Simulation summary

Ta2MoCo [Fm-3m] / DFT-PBEsol / elastic constant C44 95.05 GPa / largest spin moment on one atom 0.874 μB
ceria (CeO2) [Fm-3m], (111) surface plane, 9.3 Å thick layer / DFT-PBE / ionization potential 6.26 eV [measured: CeO2 (Fm-3m): ionisation energy = 7.7 eV (film, (111) face, photoelectron spectroscopy)]
GdTh2Fe9 [R3m] / DFT-PBEsol / density 10.49 g/cm³ / mean distance to the nearest neighbour 2.572 Å / lattice constant a 5.027 Å / lattice constant c 24.39 Å / mean distance from Th to its 16 nearest neighbours 3.060 Å / mean distance from Gd to its 16 nearest neighbours 3.020 Å
Ta8C5 [R-3m], neutral Ta vacancy (4-fold site), 26-atom cell, Ta-rich / DFT-PBE / formation energy 4.16 eV
(100)-oriented orthorhombic HInO2 surface [Pmn21], 8.1 Å thick layer / PBE0@PBE / electron affinity 3.77 eV
monoclinic Au3Cd2 [C2/m] / PET-OMat-S (machine-learned potential) / volume 19.1 Å³/atom
L12 MnNi3 [Pm-3m] / MACE-MPA-0 (machine-learned potential) / formation energy -0.13 eV/atom
(10-10)-oriented trigonal Al2Cu surface [P-3m1], 7.4 Å thick layer / DFT-PBEsol (remark: doubtful) / density of states within about 0.2 eV of the Fermi level 0.313 states/eV per atom
monoclinic Al3As2Ga3Sb4 [Cm], Sn substituting for Sb (site 4 of 4), with 25% tin / DFT-PBEsol / calculated gap between filled and empty levels 0.000 eV
monoclinic GeHfO8SiZr [P2] / DFT-PBE / bulk modulus 178 GPa
monoclinic NbS4W [Pm] / DFT-r2SCAN / density of states within about 0.2 eV of the Fermi level 0.407 states/eV per atom
CaPd2As2, (100) film, about 9 Å thick (on the ordered crystal's own axes), with Ge for the outermost As / DFT-PBEsol / mean distance to the nearest neighbour 2.586 Å / height between the outermost atoms 6.905 Å / distance from a replaced site to the nearest atom of the rest of the film 2.445 Å
cubic AlGaNb6 [Pm-3], Zn substituting for Ga, 1 out of 4 / DFT-r2SCAN / substitution energy 0.92 eV
theta-TaN [P-6m2], (11-20) surface, 4.4 Å film / WC / density of states within about 0.2 eV of the Fermi level 0.975 states/eV per atom
rhombohedral AuMn2NiSb2 [R3m] / PET-OMat-S (machine-learned potential) / elastic constant C44 29.12 GPa
MoAl2 [P4/mmm], neutral Mo vacancy, under +0.75% of biaxial strain in the (001) plane, 48-atom cell / DFT-r2SCAN / density of states within about 0.4 eV of the Fermi level 0.462 states/eV per atom
InN [F-43m], (110) surface, 7.1 Å film / DFT-PBE / calculated band gap 0.61 eV [measured: bulk InN (zincblende, F-43m): band gap = 0.61 eV (direct)]
(11-20)-oriented rhombohedral AlAs3In4P2 surface [R3m], 6.4 Å thick layer / DFT-PBE / mean distance to the nearest neighbour 2.549 Å / distance between the film's outermost nuclei 4.938 Å / shortest distance between two atoms 2.370 Å
rhombohedral CdF4Sr [R-3m] / DFT-PBEsol / volume 14.4 Å³/atom
(010)-oriented rhombohedral Pb4Se5Sn surface [R-3m], 6.4 Å thick layer / LAK / work function 4.02 eV
SrCuSb [P63/mmc], Ge substituting for Sb, 1 in 8 / DFT-PBE (remark: doubtful) / substitution energy 0.76 eV
rhombohedral Al7In2Ni6 [R3] / DFT (LDA) (remark: doubtful: it includes the strain energy of another functional's geometry) / energy of mixing from Ni2In3 and Ni2Al3 in the P-3m1 structure 17.76 meV/atom
cubic Br8Li6V [Fm-3m] / DFT (LDA) / electron effective mass 1.01 m_e
trigonal Al10MoTi [P312] / DFT (LDA) (remark: doubtful) / density of states within about 0.4 eV of the Fermi level 0.482 states/eV per atom
tetragonal BrClLi2 [P4/mmm] / DFT-r2SCAN / energy of mixing from LiBr and LiCl in the Fm-3m structure 15.44 meV/atom
tetragonal N5ScV4 [P4/mmm] / DFT-PBEsol / density of states within about 0.4 eV of the Fermi level 0.611 states/eV per atom
Y3Sc5N8 [Cmm2] / DFT-PBEsol (remark: doubtful: it includes the strain energy of another functional's geometry) / formation energy -1.96 eV/atom
Au, (111)-oriented film, approx. thickness 12 Å, Al instead of the outermost Au / DFT-PBEsol (remark: doubtful) / height between the outermost atoms 9.234 Å
monoclinic Bi3SbTe6 [Cm], 2D sheet, 1 layer thick / r2SCAN+D3(BJ) (remark: doubtful) / ionization potential 5.46 eV
Pt2GeSi [P21/c], (001) surface, 11.0 Å film / r2SCAN+rVV10 / calculated band gap 0.00 eV
monoclinic Al2As6GaIn3 [Pm] / r2SCAN+D3(BJ) / electron effective mass 0.06 m_e
(010)-oriented orthorhombic NiPdSi2 surface [Pmc21], 5.9 Å thick layer / DFT-r2SCAN / work function 4.25 eV